Simulation summary

PBE+D3(BJ) gives Mo2S2SeTe (space group P3m1) (+1.2% biaxial strain in the (0001) plane) (remark: doubtful: the gap is so narrow that the bands may be crossed or inverted) a theoretical direct band gap of 0.361 eV.
SevenNet-l3i5 (machine-learned potential) predicts that hcp aluminum (space group No. 194) (-0.8% biaxial strain in the (0001) plane) (remark: without LO-TO splitting) has a highest Γ-point phonon frequency of 256 cm^-1.
Measurements on unstrained NaCuSe (P4/nmm) find a = 4.1, c = 6.82 Å (diffraction). DFT (PBE) gives the sodium copper selenide NaCuSe (space group No. 129) (+2.4% biaxial strain in the (110) plane) a unit-cell edge length a of 4.111 angstrom, a unit-cell edge length c of 7.063 angstrom, a density of 4.611 g/cm³, an average nearest-neighbor distance of 2.701 angstrom, a shortest Se–X distance (X in the first shell) of 2.573 angstrom and a maximum first-shell Se–neighbour separation r_max of 2.573 angstrom.
rSCAN gives GeSiS2Se2 (space group No. 5) (C2 order with 50% unlike pairs) (remark: doubtful: it includes the strain energy of another functional's geometry) a ΔH_f of -0.47 eV per atom.
r²SCAN+rVV10 gives a sheet of Bi2Ga2As3Br3 (on the lattice of Bi2In2As3Br3) (remark: doubtful) an E_vac − E_VBM of 5.91 eV.
DFT (PBE) gives RhCo intermetallic (space group No. 166) (+3.6% biaxial strain in the (11-20) plane, other dimensions held) an electronic density of states near the Fermi level (within about 0.2 eV) of 1.463 states/eV per atom, an average band velocity magnitude at E_F of 3.313 10⁵ m/s, a spin polarization near the Fermi level of -46.71 %, a largest single-site spin moment (m_max) of 2.018 μB, an E(ε) − E(0) of 45.60 meV/atom and a mean in-plane normal stress in the tension-positive convention of 14.62 GPa.
Experimentally, WO2 (P21/c) has a density of 11.05 g/cm³. DFT (PBE) predicts that rutile tungsten dioxide has a density of 10.57 g/cm³, a unit-cell edge length a of 5.008 angstrom and a unit-cell edge length c of 2.705 angstrom.
revPBE predicts that beta-titanium (remark: doubtful: the cell is unstable against strain in DFT) has a stiffness matrix element C11 of 91.14 GPa, a stiffness matrix element C12 of 111.6 GPa and a stiffness matrix element C44 of 43.18 GPa.
DFT (PBE) predicts that zirconium carbide (space group No. 194) has a DOS at the Fermi level of 0.149 states/eV per atom and an average band velocity magnitude at E_F of 6.611 10⁵ m/s.
PBEsol0 predicts that the strontium titanium tin oxide Sr2TiSnO6 (space group No. 87) has a theoretical E_g of 5.18 eV.
DFT (PBE) gives Pb6W2O10Br3Cl (space group No. 38) (+1% uniaxial strain along [001]) an effective mass of electrons of 1.62 m₀.
AM05+U predicts that VSeO4 (space group No. 14) (spins alternating (010) planes) has a largest single-site spin moment (m_max) of 1.051 μB.